Simulation summary

HSE12s predicts that B1 cadmium monoxide has a calculated smallest direct gap of 2.497 eV. In experiments on CdO (Fm-3m), the smallest direct gap is 2.35 eV (295 K).
PET-OMAD-S (machine-learned potential) gives MgC2 in P42/mnm (+0.8% biaxial strain in the (001) plane) an energy relative to the unstrained cell of 1.170 meV/atom and a mean in-plane stress, positive in tension of 1.817 GPa.
r²SCAN+rVV10 gives TiSe2 in Pa-3 a volume of 20.8 Å³/atom. Measurements on TiSe2 (P-3m1) find a volume of 21.80 Å³/atom (diffraction).
PET-MAD-S 1.6 (machine-learned potential) predicts that CdZnP8 in P-1, triclinic has a bulk modulus of 61 GPa.
vdW-DF2 gives C4H8N10S8 in P-1, triclinic (remark: doubtful) a hole mass (harmonic mean over directions) of 3.442 m_e.
DFT-PBEsol gives Mn2LaBaS5 in P4/mmm, tetragonal (+1.5% biaxial strain in the (001) plane, other dimensions held) a density of states within about 0.2 eV of the Fermi level of 0.291 states/eV per atom, a spin polarisation near the Fermi level of 13.68 %, a largest spin moment on one atom of 3.797 μB, a magnetocrystalline anisotropy (positive for an easy axis) of 0.014 meV/atom, a magnetocrystalline anisotropy per volume (positive for an easy axis) of 0.102 MJ/m³ and an orbital moment of the most magnetic element of 0.001 μB.
DFT-PBEsol gives AlCo3WHf2Ge2 in Pm, monoclinic (on the lattice of Ti2WCo3AlGe2) a mean distance to the nearest neighbour of 2.425 Å and a mean distance from the Hf site to its 15 nearest neighbours of 2.860 Å.
rVV10 predicts that PtSrCl6 in R-3m, rhombohedral (remark: doubtful) has an electron effective mass of 0.40 m_e.
HLE17 predicts that CClN in Pmmn (on the lattice of CBrN) has a calculated smallest direct gap of 6.801 eV.
DFT-r2SCAN gives Zr8In4Cd3Ga in I4/mmm (-1.5% uniaxial strain along [001]) a volume of 21.2 Å³/atom.
DFT-r2SCAN predicts that Al2Li2SiS6 in Cc, monoclinic has a formation energy of -1.28 eV/atom.
DFT (LDA) gives SnLa2SrO6 in R-3, rhombohedral (remark: without LO-TO splitting) a highest zone-center phonon of 631 cm-1.
DFT-r2SCAN predicts that Mn2Y2CSi2 in C2/m, monoclinic (spins ferromagnetic) has a density of states within about 0.2 eV of the Fermi level of 0.501 states/eV per atom, a spin polarisation near the Fermi level of -24.50 % and a largest spin moment on one atom of 1.674 μB.
optB86b-vdW gives CdCu2GeTe4 in P1, triclinic a density of states within about 0.4 eV of the Fermi level of 0.369 states/eV per atom.
DFT-HSE06 predicts that CuMgRbTe2 in I-4m2, tetragonal (+3% uniaxial strain along [110]) has a calculated band gap of 2.57 eV.
N12 predicts that Sn3MgN4 in I4/mmm, tetragonal has a density of states within about 0.2 eV of the Fermi level of 0.204 states/eV per atom.
DFT-PBEsol predicts that D019 SnMn3 has a bulk modulus of 172 GPa. In experiments on SnMn3 (P63/mmc), the bulk modulus is 64.5 GPa (hexagonal kagome, antiferromagnetic, single crystal, 300 K, resonant ultrasound spectroscopy).
rVV10 predicts that C6H10N2O4 in Ibam, orthorhombic (at 8 GPa) has a calculated band gap of 1.25 eV.
DFT-PBEsol gives Tl3Na2RbI6 in C2/m, monoclinic a volume of 39.5 Å³/atom.
MACE-MPA-0 (machine-learned potential) gives Ga4SrBaO8 in P1, triclinic a formation energy of -2.37 eV/atom.
SCAN predicts that Pt6Y2B in Fm-3m, cubic (on the lattice of Sc2Pt6B) has a density of states within about 0.2 eV of the Fermi level of 0.611 states/eV per atom.
mBJ gives Sc2Se2Te in Immm, orthorhombic (-0.5% biaxial strain in the (001) plane) a calculated band gap of 1.17 eV.
rVV10 gives Nb4Se3S5 in P3m1, trigonal a density of states within about 0.4 eV of the Fermi level of 0.576 states/eV per atom, a shear modulus (Hill average) of 28.34 GPa, a Young's modulus (Hill average) of 70.11 GPa, an energy relative to the Cm order with 58% unlike pairs of 1.214 meV/atom and a Poisson's ratio (Hill average) of 0.237.
DFT-PBEsol predicts that Pd2Cu7La3 in R-3m, rhombohedral has a density of states within about 0.4 eV of the Fermi level of 0.579 states/eV per atom, a shear modulus (Hill average) of 33.51 GPa, a Young's modulus (Hill average) of 90.91 GPa, an elastic constant C11 of 156.2 GPa, an elastic constant C12 of 86.22 GPa and an elastic constant C13 of 74.53 GPa.
PET-OMat-S (machine-learned potential) gives Ag4Pd4Mg in I4/mmm, tetragonal an elastic constant C44 of 55.33 GPa, a Poisson's ratio (Hill average) of 0.336, a longitudinal speed of sound in a polycrystal of 4.141 km/s, a transverse speed of sound in a polycrystal of 2.058 km/s and an elastic Debye temperature of 270.2 K.
GW (G0W0@r²SCAN) gives PtLa4O8 in Cmmm, orthorhombic a calculated band gap of 3.09 eV.
SevenNet-0 (machine-learned potential) gives ZrNiO3 in R-3, rhombohedral a lowest optical phonon at the zone centre (negative if imaginary) of 144.9 cm⁻¹.
PBEsol+DMFT gives C16Co2F24S8 in P-1, triclinic a largest lasting moment of a d shell in the paramagnet of 0.066 μB and a largest instantaneous moment of a d shell of 1.304 μB.
BLYP gives PbLiRbF6 in P312, trigonal (on the lattice of RbLiGeF6) (remark: doubtful) a hole mass (harmonic mean over directions) of 8.855 m_e.
DFT (LDA) predicts that Cd4Rh2Mn in P4/mmm, tetragonal (remark: doubtful: it includes the strain energy of another functional's geometry) has a formation energy of 0.16 eV/atom.
AM05 gives delta-SnAu (+1.5% uniaxial strain along [0001], other dimensions held) a density of states within about 0.2 eV of the Fermi level of 0.336 states/eV per atom and a mean Fermi velocity of 11.62 10⁵ m/s.
GFN1-xTB (tight binding) predicts that Ge2Si5C in P3m1, trigonal (at 6 GPa) has a volume of 18.6 Å³/atom.